Computed values

At the PET-OMAD-S (machine-learned potential) level, the (100) surface of Nb2CN [Imm2] (6.0 Å film) shows a surface energy per unit area of 2.79 J/m².
According to DFT (PBEsol), BaLaNO [#29] has a bulk modulus K of 59 GPa.
At the r²SCAN+D3(BJ)-ATM level, the (11-20) surface of scandium monoxide [#166] (film thickness 8.2 Å) shows an E_vac − EF of 2.71 eV.
According to PET-MAD-S 1.6 (machine-learned potential), CaPb2Te3 [#164] has an elastic tensor component C44 of 34.37 GPa, a Poisson's ratio νH in the Hill approximation of 0.268, a longitudinal sound speed in the polycrystalline material of 3.201 km/s, a speed of sound (shear waves, polycrystal) of 1.802 km/s and an elastic-constant Debye temperature TD of 183.8 K.
At the DFT (PBEsol) level, CaMgFe6O10 [#38] (remark: doubtful) shows a volume per atom of 9.6 Å³/atom.
According to OFR2, a neutral vacancy on the silicon sublattice in Y4SiSe3 [#139] (supercell size: 32 atoms, reference: pure elements) (remark: doubtful: it includes the strain energy of another functional's geometry) has an E_form of 2.84 eV.
According to MS1, MgVI4 [P2/m] (remark: doubtful: it includes the strain energy of another functional's geometry) has a heat of formation of -1.06 eV/atom.
At the DFT (LDA) level, MgPt3O8 [R-3m] shows an elastic tensor component C44 of 12.28 GPa and a Poisson's ratio νH in the Hill approximation of 0.276.
According to DFT (r2SCAN), the (10-10) surface of Nb2PtAl3 [#194] (film thickness 4.5 Å) has an average nearest-neighbor distance of 2.563 Å, a z_max − z_min of the slab's atomic positions of 3.149 Å and a shortest interatomic contact of 2.510 Å.
According to DFT (LDA), the (010) surface of B4NP2As [#8] (film thickness 6.1 Å) (remark: doubtful: it includes the strain energy of another functional's geometry) has a surface energy per unit area of 0.80 J/m².
At the r²SCAN+SOC level, Ta4Ga2C [#55] shows a heat of formation of -0.41 eV/atom.
When bulk GaAs0.4P0.6 (alloy, F-43m) is measured, the band gap is 2.1 eV (300 K). According to DFT (r2SCAN), the (100) surface of Ga5P3As2 [Imm2] (3.9 Å film) has a theoretical electronic band gap of 2.09 eV.
According to TASK, Pt3AuZn2 [#123] has a D(E) averaged from about 0.2 eV below to about 0.2 eV above EF of 0.282 states/eV per atom.
According to hybrid DFT (HSE06), Cr substituting for Fe (next to 2 Co, 4 Fe, 2 Ni and 4 Pt) in Fe6Co3Pt4Ni3 [Cmmm] (1 in 12) has a D(E) averaged from about 0.4 eV below to about 0.4 eV above EF of 0.271 states/eV per atom, a DOS spin polarization near EF of -27.73 %, a net spin magnetisation per cell of 59.61 μ_B and a highest spin magnetic moment among all atomic sites of 3.491 μ_B.
According to LAK, TiVO3 [#161] has a highest spin magnetic moment among all atomic sites of 2.170 μ_B.
According to N12, strontium at the yttrium position in M'-type yttrium tantalate (1/4 substitution) has a net spin magnetisation per cell of 0.945 μ_B and a highest spin magnetic moment among all atomic sites of 0.082 μ_B.
According to DFT (r2SCAN), neutral antisite arsenic on the indium sublattice (site 2 of 2) in In2Al5As7 [#8] (supercell of 42 atoms) has an average nearest-neighbor outward relaxation at the defect site of 0.003 Å and a max. displacement of host atoms of 0.068 Å.
At the HSE06+D3 level, BiNO4 [#39] shows a volume per atom of 13.6 Å³/atom.
According to TM, gold at the germanium position in Hf3Ge2 [#127] (1/12 substitution) (remark: doubtful: it includes the strain energy of another functional's geometry) has a substitutional energy of 1.44 eV.
At the hybrid DFT (HSE06) level, Cu2HfS3 [P21/m] shows a median energy of optical transitions of 5.168 eV.
According to r²SCAN+D3(BJ), MoAl4 [#8] has a D(E) averaged from about 0.4 eV below to about 0.4 eV above EF of 0.335 states/eV per atom.
According to mBEEF, a neutral vacancy on the scandium sublattice in Sc3O [#182] (supercell of 24 atoms) has a D(E) averaged from about 0.4 eV below to about 0.4 eV above EF of 1.111 states/eV per atom.
According to DFT (PBEsol), Mo2Ru3Co2 [#156] has a lattice parameter along the a axis of 2.686 Å and a unit cell dimension c of 29.49 Å.
According to vdW-DF-cx, the (100) surface of AgZn2AlSe4 [#121] (film thickness 5.8 Å) (remark: doubtful: it includes the strain energy of another functional's geometry) has a surface energy per unit area of 0.78 J/m².
According to r²SCAN+rVV10, CrPd3Au [#15] (remark: not the ground state) has a D(E) averaged from about 0.2 eV below to about 0.2 eV above EF of 0.996 states/eV per atom, a DOS spin polarization near EF of 58.80 % and a highest spin magnetic moment among all atomic sites of 3.618 μ_B.
At the MACE-MPA-0 (machine-learned potential) level, manganese at the iridium position in Cu3Au-type VIr3 (1/24 substitution) shows a substitutional energy of 0.30 eV.
At the r²SCAN+SOC level, a neutral vacancy on the palladium sublattice (site 1 of 3) in Sr2MgPd4Sb3 [#115] (supercell size: 30 atoms, reference: pure elements) (remark: doubtful: it includes the strain energy of another functional's geometry) shows an E_form of 1.10 eV.
According to PET-OMat-S (machine-learned potential), Cd substituting for Zn in Cu4ZnAl [C2/m] (1 in 6) has a substitutional energy of 0.70 eV.
At the DFT (PBEsol) level, a (100)-oriented film of WPt2Ni (t_film ≈ 10 Å, surface ∥ parent {110}_tet, Pd replacing the outermost Ni) shows a D(E) averaged from about 0.2 eV below to about 0.2 eV above EF of 0.716 states/eV per atom.
According to hybrid DFT (HSE06), germanium at the aluminum position (4-fold site) in CaAl2SiO6 [#9] (1/8 substitution) has a lattice parameter along the a axis of 9.766 Å, a b-axis length of 8.656 Å, a unit cell dimension c of 5.265 Å, a mean dopant–neighbour distance over the 4 closest atoms of 1.850 Å and a relative change in mean atomic volume of 1.631 %.
At the vdW-DF3-opt2 level, a neutral Ta vacancy in Ta2V3W [R-3m] (24-atom cell) shows a D(E) averaged from about 0.4 eV below to about 0.4 eV above EF of 1.020 states/eV per atom.
At the hybrid DFT (HSE06) level, neutral interstitial copper in Cu6SnO8 [#225] (supercell size: 30 atoms, reference: pure elements) (remark: doubtful: it includes the strain energy of another functional's geometry) shows an E_form of 2.13 eV.